Computed values

| formula | symmetry | case | theory | remark | result | measured |
|---|---|---|---|---|---|---|
| Ru₂Co₃PtAl₂ | Pmmm, orthorhombic | - | HISS | - | electronic DOS in a window of about ±0.2 eV centered on the Fermi energy 0.542 states/eV per atom | - |
| CdNi₅ | Cmmm, orthorhombic | - | DFT (PBEsol) | - | electronic DOS in a window of about ±0.2 eV centered on the Fermi energy 1.458 states/eV per atom; electron spin polarization in an energy window around E_F -67.82 %; maximum site-projected spin moment 0.461 μB; MAE per atom (> 0 for easy axis) -0.014 meV/atom; magnetocrystalline anisotropy energy per unit volume (positive values favor an easy axis) -0.188 MJ/m³; orbital moment m_orb of the most strongly magnetic element 0.036 μB | - |
| TiNb₄ | I4/m, tetragonal | cell parameters taken from TiMo₄ | DFT-LDA | - | electronic DOS in a window of about ±0.2 eV centered on the Fermi energy 1.406 states/eV per atom | - |
| AuCuIn₂Pb₄ | P3m1, trigonal | - | DFT (PBEsol) | doubtful | electronic DOS in a window of about ±0.2 eV centered on the Fermi energy 0.411 states/eV per atom | - |
| UPdZn₄ | F4̄3m, cubic | - | mBEEF | - | electronic DOS in a window of about ±0.2 eV centered on the Fermi energy 1.199 states/eV per atom; electron spin polarization in an energy window around E_F 69.83 %; maximum site-projected spin moment 2.791 μB | - |
| hexagonal terbium(III) oxide | - | - | PBEsol+SOC | - | electronic DOS in a window of about ±0.2 eV centered on the Fermi energy 2.618 states/eV per atom; maximum site-projected spin moment 5.749 μB; maximum absolute site-resolved orbital moment m_orb 1.614 μB | - |
| Os₆BSi₂ | P6̄2m, hexagonal | cell parameters taken from Fe₆BSi₂ | DFT (r2SCAN) | - | electronic DOS in a window of about ±0.2 eV centered on the Fermi energy 0.592 states/eV per atom; c11 781.6 GPa; c12 694.8 GPa; c13 781.8 GPa; c33 344.6 GPa; c44 350.2 GPa | - |
| Hg2ZnSb2 | P3m1 | - | DFT (r2SCAN) | - | electronic DOS in a window of about ±0.2 eV centered on the Fermi energy 0.397 states/eV per atom | - |
| Pd₆NiBi | P4/mmm, tetragonal | +2% [001] uniaxial strain | DFT (r2SCAN) | - | electronic DOS in a window of about ±0.2 eV centered on the Fermi energy 1.014 states/eV per atom; electron spin polarization in an energy window around E_F -52.71 %; maximum site-projected spin moment 1.183 μB | - |
| A15 Nb₃Au | - | -1.2% (001) biaxial strain | DFT (PBEsol) | - | electronic DOS in a window of about ±0.2 eV centered on the Fermi energy 1.420 states/eV per atom; strain energy E_s 6.505 meV/atom; mean in-plane stress (negative in compression) -5.194 GPa | - |
| SrAgSb | P6̄m2, hexagonal | - | vdW-DF3-opt2 | - | electronic DOS in a window of about ±0.2 eV centered on the Fermi energy 0.151 states/eV per atom | - |
| Nb2Ti3Cu4 | P-3m1 | on the lattice of Nb2Ti3Mo4 | DFT (PBEsol) | - | electronic DOS in a window of about ±0.2 eV centered on the Fermi energy 1.514 states/eV per atom; c11 139.6 GPa; c12 97.38 GPa; c13 79.08 GPa; c33 162.5 GPa; c44 18.00 GPa | - |
| BaSrCdLaTe4 | P2/m | - | rSCAN | - | electronic DOS in a window of about ±0.2 eV centered on the Fermi energy 0.553 states/eV per atom | - |
| SrScS2 | R-3m | - | SCAN | - | electronic DOS in a window of about ±0.2 eV centered on the Fermi energy 0.439 states/eV per atom; average band velocity magnitude at E_F 5.046 10⁵ m/s | - |
| B20 manganese monogermanide | - | +3% [001] uniaxial strain | AM05 | - | electronic DOS in a window of about ±0.2 eV centered on the Fermi energy 0.618 states/eV per atom; electron spin polarization in an energy window around E_F 4.87 %; maximum site-projected spin moment 2.050 μB | unstrained MnGe (B20, P213): ordered moment = 1.81 μB (for Mn, neutron powder diffraction) |
| Nb2Ti3V4 | P-3m1 | +2% biaxial strain in the (0001) plane, other dimensions held | DFT (PBEsol) | - | electronic DOS in a window of about ±0.2 eV centered on the Fermi energy 1.263 states/eV per atom; strain energy E_s 11.92 meV/atom; mean in-plane stress (negative in compression) 5.996 GPa | - |